Computed values

At the DFT (LDA) level, MgGeN₂ (R3m, #160) shows a stiffness matrix element C33 of 322.4 GPa and a stiffness matrix element C44 of 59.53 GPa. According to DFT (LDA), Ca₂SiCO₆ (R32, #155) (remark: doubtful: it includes the strain energy of another functional's geometry) has a formation energy of -2.7 eV atom⁻¹. According to DFT-PBEsol, Cd₃Pb₅O₈ (Imm2, #44) has an a-axis lattice constant of 5.837 angstrom, a cell length b of 5.886 angstrom, a cell parameter along the c axis of 17.95 angstrom, a density ρ of 8.086 g cm⁻³ and a mean NN distance of 2.248 angstrom. At the MACE-MPA-0 (machine-learned potential) level, SrAg₄PbO₄ (C2, #5) (+3% (010) biaxial strain) shows a ΔE vs. the undeformed cell of 8.028 meV/atom and an average in-plane stress (σxx + σyy)/2 (tensile > 0) of 2.265 GPa. At the GFN1-xTB (tight binding) level, MoSSe (P3m1, #156) (-0.75% (0001) biaxial strain) (remark: doubtful: it relaxed to a cell whose proportions differ from the given one's by over 8%) shows a harmonic average of the effective mass of holes over crystal directions of 1.425 m₀, a ΔE vs. the undeformed cell of 1.136 meV/atom and an average in-plane stress (σxx + σyy)/2 (tensile > 0) of -1.294 GPa. At the rSCAN level, Nb₃Mo₃Al₂ (Pmm2, #25) shows a density of electronic states g(E) within roughly 0.2 eV on either side of the Fermi level of 0.884 states/eV per atom. According to r²SCAN+rVV10, KAlRu₂O₆ (Imm2, #44) (remark: doubtful: the average over energy may be far from the value at the Fermi level itself, and can even change the other way) has a density of electronic states g(E) within roughly 0.2 eV on either side of the Fermi level of 0.587 states/eV per atom. At the HSE06@PBE level, Zn₃CSe (R32, #155) shows a computed band gap Eg of 1.8 eV. According to DFT-PBEsol, Nb₅Ti₃N₈ (P2/m, #10) (remark: doubtful: the average over energy may be far from the value at the Fermi level itself, and can even change the other way) has a density of electronic states g(E) within roughly 0.4 eV on either side of the Fermi level of 0.443 states/eV per atom. According to PET-MAD-S 1.6 (machine-learned potential), K₂PbClF₆ (Fm3̄m, #225) (remark: without LO-TO splitting) has an ω_max(Γ) of 496 1/cm. At the SevenNet-0 (machine-learned potential) level, 2H-GaAs (-2.4% [11̄00] uniaxial strain) (remark: without LO-TO splitting) shows an ω_max(Γ) of 223 1/cm. Measurements on GaAs (P63mc) find a highest zone-centre phonon of 267 cm⁻¹ (nanostructure, Raman scattering at room temperature). According to DFT-r2SCAN, HfRh₃ (Pm3̄m, #221) has a mean atomic volume of 15 Å³/atom. When it is measured, the volume is 14.96 Å³/atom (diffraction). According to DFT-HSE06, Pb₂ZrSnO₆ (I4mm, #107) has a computed band gap Eg of 3.4 eV. According to AM05, AgAlTe₂ (Amm2, #38) has a density of electronic states g(E) within roughly 0.2 eV on either side of the Fermi level of 0.238 states/eV per atom and a Fermi velocity averaged over the Fermi surface of 9.096 10⁵ m/s. According to DFT-PBE, BSb (F4̄3m, #216) has an electron effective mass m* of 0.32 m₀. According to DFT-r2SCAN, V₂SSe₂Te (P3m1, #156) has a magnetization M of 0.3 μB/atom. At the EAM (force field) level, Co₃Ni₃Cu₂ (Pmm2, #25) (remark: without LO-TO splitting) shows an ω_max(Γ) of 313 1/cm. At the DFT-PBE level, Mg₂CdHgTe₄ (Cm, #8) (+1% (010) biaxial strain) shows a maximum first-shell bond length around mercury of 2.900 angstrom and a perpendicular strain ε⊥ along the (010) normal of -0.841 %. According to DFT-r2SCAN, body-centered cubic Mo has a density of electronic states g(E) within roughly 0.2 eV on either side of the Fermi level of 0.567 states/eV per atom and a Fermi velocity averaged over the Fermi surface of 8.303 10⁵ m/s. At the DFT-PBEsol level, Lu₄HfO₄Se₄ (C2/m, #12) shows a harmonic average of the effective mass of holes over crystal directions of 0.434 m₀. According to DFT-PBE, KLiTaNbO₆ (R3, #146) has an electron effective mass m* of 1.18 m₀. At the DFT-PBE level, HfSiC₂ (P3m1, #156) (-1.5% (112̄0) biaxial strain) (remark: doubtful) shows a harmonic average of the effective mass of holes over crystal directions of 0.928 m₀. At the r²SCAN0 level, Sc2InAlO6 (R3) (R3 order with 54% unlike pairs) shows a computed band gap Eg of 6.2 eV. According to PBE+D3(BJ), Ga₄Sb₃As (P4̄3m, #215) (uniaxially strained by +2% along [001], zero transverse strain) has a density of electronic states g(E) within roughly 0.2 eV on either side of the Fermi level of 0.023 states/eV per atom.